Within GGA-PBEsol, Al2Sr3As3P (C2) (+2.4% strain along [100], no Poisson relaxation) is found to have an energy relative to the unstrained cell of 4.185 meV/atom and a uniaxial stress, positive in tension of 2.086 GPa.
Within GGA-PBEsol, InGa2AlP4 (P-42m) (+0.5% biaxial strain in the (001) plane) is found to have an energy relative to the unstrained cell of 0.323 meV/atom and a mean in-plane stress, positive in tension of 0.590 GPa.
Within GW (G0W0@r²SCAN), CuYTe2 (P2/m) is found to have a theoretical smallest direct gap of 1.235 eV.
Within GGA-PBEsol, Mg4GeSe5 (I4/m) is found to have a transverse speed of sound in a polycrystal of 3.036 km/s and an elastic Debye temperature of 365.5 K.
Within HSE, PtBa4 (P2/m) (remark: without LO-TO splitting) is found to have a top optical phonon of 103 cm-1.
ZnNiLa2 (Amm2) (at 1.5 GPa) was studied in r²SCAN, where its density of states within about 0.2 eV of the Fermi level equals 0.900 states/eV per atom and its mean Fermi velocity equals 2.530 10⁵ m/s.
Within PET-OMat-S (machine-learned potential), BaLaPd2Sb2 (P-3m1) is found to have a shear modulus (Hill average) of 20.20 GPa, a Young's modulus (Hill average) of 54.63 GPa, an elastic constant C11 of 112.4 GPa, an elastic constant C12 of 78.50 GPa, an elastic constant C13 of 38.15 GPa and an elastic constant C33 of 65.26 GPa.
Sb2Se2Te (R-3m) was studied in HSE06+D3(BJ), where its theoretical band gap equals 0.54 eV.
Within r²SCAN, PtHfSi (P63mc) (remark: doubtful) is found to have a resistivity from phonons at 300 K (in the basal plane) of 50.90 μΩ cm, a resistivity from phonons at 300 K (along c) of 134.1 μΩ cm, an electron-phonon coupling constant λ of 0.494 and an electrons' mean free path at 300 K of 25.01 nm.
Within HSE, AgHTe (P21/m) (remark: doubtful: it relaxed to a cell whose proportions differ from the given one's by over 8%) is found to have a theoretical smallest direct gap of 1.354 eV and a hole mass (harmonic mean over directions) of 0.297 m_e.
Within vdW-DF2, PbMg2SiSb4 (I-4) ((001) biaxial strain, ε = +1.6%) is found to have an energy relative to the unstrained cell of 2.269 meV/atom and a mean in-plane stress, positive in tension of 0.614 GPa.
RuLaSrBaO6 (R3) (uniaxially strained by +1.5% along [11-20]) was studied in GGA-PBEsol (remark: not the ground state), where its net moment equals 0.30 μB/atom.
Sn4Ge7Si (P3m1) ((0001) biaxial strain, ε = -3%) was studied in BLYP, where its density of states within about 0.4 eV of the Fermi level equals 0.220 states/eV per atom and its mean in-plane stress, positive in tension equals -3.207 GPa.
Mg3HgS3Se (R3m) was studied in HSE, where its theoretical band gap equals 2.09 eV.
Co2La2GeSi (P4mm) was studied in GGA-PBEsol, where its density of states within about 0.2 eV of the Fermi level equals 0.545 states/eV per atom, its spin polarisation near the Fermi level equals 33.96 %, its shear modulus (Hill average) equals 34.32 GPa, its Young's modulus (Hill average) equals 87.45 GPa, its elastic constant C11 equals 147.5 GPa and its elastic constant C12 equals 41.79 GPa.
Within GGA-PBEsol, Cs2TeF4Cl2 (I4/mmm) is found to have an energy of formation of -2.13 eV/atom.
Within GGA-PBEsol, LaPt2Al2 (P4/mmm) (remark: without LO-TO splitting) is found to have a top optical phonon of 360 cm-1.
Within SevenNet-l3i5 (machine-learned potential), ScHg2CuSe4 (I-4) (with the lattice vectors of CuHg2AlSe4) (remark: without LO-TO splitting) is found to have a top optical phonon of 244 cm-1.
Experimentally, unstrained In2Ag (I4/mcm) has a volume of 22.17 Å³/atom (diffraction). CuAl2-type In2Ag ((110) biaxial strain, ε = -4.5%) was studied in DFT-LDA, where its volume equals 20.2 Å³/atom.
Within r²SCAN, VBiPbO5 (P-1) (at 5 GPa) is found to have a volume of 14.2 Å³/atom.
Within GGA-PBEsol, Cd4Se2STe (Cmmm) is found to have a shear modulus (Hill average) of 27.77 GPa, a Young's modulus (Hill average) of 73.37 GPa, a Poisson's ratio (Hill average) of 0.321, a longitudinal speed of sound in a polycrystal of 3.883 km/s, a transverse speed of sound in a polycrystal of 1.993 km/s and an elastic Debye temperature of 234.4 K.
TiAl3-type Pd3In (I4/mmm) (at 2.5 GPa) was studied in vdW-DF2 (remark: without LO-TO splitting), where its top optical phonon equals 172 cm-1.
HgAg2SbTe4 (I-42m) was studied in r²SCAN, where its volume equals 34.8 Å³/atom.
In the lab, unstrained MoC (phase not stated) shows a band gap of 0 eV (a metal, no gap). Within sX-LDA, γ-molybdenum monocarbide ((10-10) biaxial strain, ε = +1%) is found to have a theoretical band gap of 0.00 eV.